Calculated properties

- CdKLaTe3 (R3m, no. 160), interstitial H (H_i): the study of a defect (r2SCAN+rVV10, against HSE06's band edges) defect's formation energy in mid-gap, under the growth that favours it 1.44 eV, formation energy of interstitial H⁺ at the valence-band top 0.77 eV
- Li2MgN4Ti2 (R3m, no. 160): r2SCAN formation energy -1.2 eV/atom
- As4CsRu4Th (P4/mmm, no. 123): PBE density 8.10 g/cm³, cohesive energy 5.11 eV/atom, states at Fermi level 0.71 per eV per atom
- 4H-SiC, doped with 10^20.25 cm⁻³ Al, grown at 2000 °C with anion share 1: VASP (PBEsol with hybrid band edges) log10 of the holes per cm³ 17.83, log10 of the compensating charge per cm³ 18.13, supersaturation 0.104 eV
- Na2S3Sn2 (C2/c, no. 15), interstitial H (H_i): the study of a defect (r2SCAN+rVV10, against HSE06's band edges) defect's formation energy in mid-gap, under the growth that favours it 1.47 eV
- HoNi4P2 (P42/mnm): r2SCAN (remark: 4f moments left out) net magnetic moment 0.0 μB/atom
- tantalum oxide trifluoride (Immm, no. 71): r2SCAN volume 13 Å³/atom
- Er2SSe2 (Immm, no. 71): PBEsol energy to lift an f electron into the empty bands, in the Hubbard-I limit 5.9 eV
- B2 InLa: r2SCAN volume 31 Å³/atom
- CdTe: CdTe with 1 As and 3 Se added, and 3 Te removed, in charge state +1, structure 067af1: our DFT code (PBEsol) energy from the start 0.05 eV
- CuPt-ordered GaAs0.5P0.5: optB86b-vdW formation energy -0.4 eV/atom
- BrClO2Y2 (R3m, no. 160): r2SCAN net magnetic moment 0.0 μB/atom
- BaNi2Si2 (I4/mmm, no. 139): PBE calculated band gap 0.0 eV
- rhombohedral yttrium oxide chloride: an estimate of Ce³⁺'s light (PBEsol ΔSCF and a learned potential's force constants) estimated Stokes shift of Ce³⁺ 0.26 eV, estimated width of each of Ce³⁺'s two emission bands at 300 K 203 meV
- (010)-oriented LiMgPd surface (Cmmm, no. 65): r2SCAN work function 2.7 eV
- SrCuSb (P63/mmc), (0001) surface: r2SCAN work function 1.7 eV
- (10-11)-oriented Ba2GaRh3 surface (R-3m, no. 166): r2SCAN surface energy 0.6 J/m2
- F7PbSc (Imma, no. 74): r2SCAN density 4.05 g/cm³, energy above competing phases 36 meV/atom, cohesive energy 4.44 eV/atom
- BaO2Ra (Fd-3m, no. 227): r2SCAN volume 22 Å³/atom
- InSe: monolayer InSe with 1 F and 2 O added, structure 0d6a11: our DFT code (PBEsol) energy from the start -4.37 eV
- PdPtSb2 (P-3m1, no. 164): r2SCAN calculated band gap 0.0 eV
- Sn defect in Al20Ga26B2N48 (−1.5% strain): our DFT code (r2SCAN, Freysoldt) (+/−) depth -0.346 eV, correlation energy U 0.782 eV
- RbPbF3 (Pnma): r2SCAN volume 21 Å³/atom
- GaRh2Si (P21/m, no. 11): r2SCAN density 8.91 g/cm³, energy above competing phases 63 meV/atom, cohesive energy 5.32 eV/atom, states at Fermi level 0.32 per eV per atom
- AuBaSi (P-6m2, no. 187): PBE volume 28 Å³/atom
- BaHgSrTe3 (Pnma, no. 62): r2SCAN+rVV10 density 6.24 g/cm³, energy above competing phases 52 meV/atom, cohesive energy 3.46 eV/atom
- AcIPb (P-3m1, no. 164): vdW-DF-cx net magnetic moment 0.0 μB/atom
- (0001)-oriented N2OsRe4Ti surface (P-3m1, no. 164): r2SCAN surface energy 2.5 J/m2
- I2Mo3S6 (P-62m, no. 189): r2SCAN electronic permittivity by r2SCAN 8.11
- 4H-SnS2 (P63mc): HSE06 calculated least direct gap 2.39 eV; vs expt.: SnS2 (CdI2 type (C6), P-3m1): smallest direct gap 2.88 eV (direct transition, optical absorption)
- (101)-oriented osmium diantimonide surface (Pnnm, no. 58): r2SCAN+rVV10 surface energy 1.5 J/m2
- PrRhGe (P4/nmm), (001) surface: r2SCAN work function 2.4 eV